DFT results

formula	space group	system	theory	remark	highest phonon wavenumber at q = 0 (without LO–TO splitting) [1/cm]	measured
Zr2S	P-3m1	-	PBEsol	without LO-TO splitting	376	-
MgCd2S3	Immm	+4.5% shear strain between [010] and [001]	PBEsol	without LO-TO splitting	257	-
MgZrAuAg	F-43m	-	PBEsol+SOC	without LO-TO splitting	242	-
Sr2Ir3Cu	R-3m	-	PET-OMat-S (machine-learned potential)	without LO-TO splitting	184	-
alpha-Ga2O3	R-3c	+2% (10-10) biaxial strain	PBEsol	without LO-TO splitting	650	Ga2O3 (corundum, R-3c): highest zone-centre phonon = 686.7 cm⁻¹ (film, Raman scattering)
Ir2Al3	P-3m1	-	HSE06	without LO-TO splitting	373	-
PtFe2	Fm-3m	-	MACE-MPA-0 (machine-learned potential)	without LO-TO splitting	198	-
VIrSb	F-43m	at a pressure of 2.5 GPa	CHGNet 0.3.0 (machine-learned potential)	without LO-TO splitting	133	-
ZnTiF6	Fm-3m	-	r2SCAN	without LO-TO splitting	682	-
Ti4Ru	I4/m	-	r2SCAN	without LO-TO splitting	293	-
Ti2TaNbCu8	C2/m	+1% (010) biaxial strain	PET-OMAD-S (machine-learned potential)	without LO-TO splitting	304	-
Al2S2Se	Imm2	-	PBEsol	without LO-TO splitting	436	-
AlN	F-43m	-3% uniaxial strain along [110], other dimensions held	r2SCAN	without LO-TO splitting	698	AlN (F-43m): highest zone-centre phonon = 646 cm⁻¹ (film, infrared spectroscopic ellipsometry)
Sr6SnS8	Fm-3m	fixed Ca6SnS8 cell	r2SCAN	without LO-TO splitting	316	-
AuPbBi	F-43m	on the lattice of AuSnBi	MACE-MPA-0 (machine-learned potential)	without LO-TO splitting	86	-
Ga5N2As3	R3m	at a pressure of 12 GPa	SOGGA	without LO-TO splitting	651	-
SrPd2Sb	R-3m	-	PET-OMAD-S (machine-learned potential)	without LO-TO splitting	190	-
ZrGe2O6	Cm	-	PBEsol	without LO-TO splitting	819	-
Zr2AuZn	Pmmm	-	PET-OMat-S (machine-learned potential)	without LO-TO splitting	198	-
NaAlSe2	C2	uniaxial strain ε = -1.2% along [010]	r2SCAN	without LO-TO splitting	443	-
BeHgS2	Cm	-	r2SCAN	without LO-TO splitting	548	-
Cd5ZnSe3Te3	P3m1	-	r2SCAN	without LO-TO splitting	216	-
AuSiAs	R3m	+3% uniaxial strain along [11-20], other dimensions held	r2SCAN	without LO-TO splitting	475	-
Al5P2As2Bi	R3m	-	optB88-vdW	without LO-TO splitting	427	-
WTiSe3Te	P3m1	-	rVV10	without LO-TO splitting	305	-
NiAs-type TiSe	P63/mmc	+2% biaxial strain in the (11-20) plane	r2SCAN	without LO-TO splitting	251	-
Ag2SrSnCl6	R3	-	PET-MAD-S 1.6 (machine-learned potential)	without LO-TO splitting	224	-
SrCu2S2	I4/mmm	-	PET-MAD-S 1.6 (machine-learned potential)	without LO-TO splitting	314	-
InAl4SbAs4	R3m	-0.5% (11-20) biaxial strain	PBEsol	without LO-TO splitting	375	-
CsCl-type CoAl	-	-	r2SCAN	without LO-TO splitting	348	-
InAlSe3	R32	-	PBEsol	without LO-TO splitting	292	-
InGaTeS5	P1	-	HSE06	without LO-TO splitting	391	-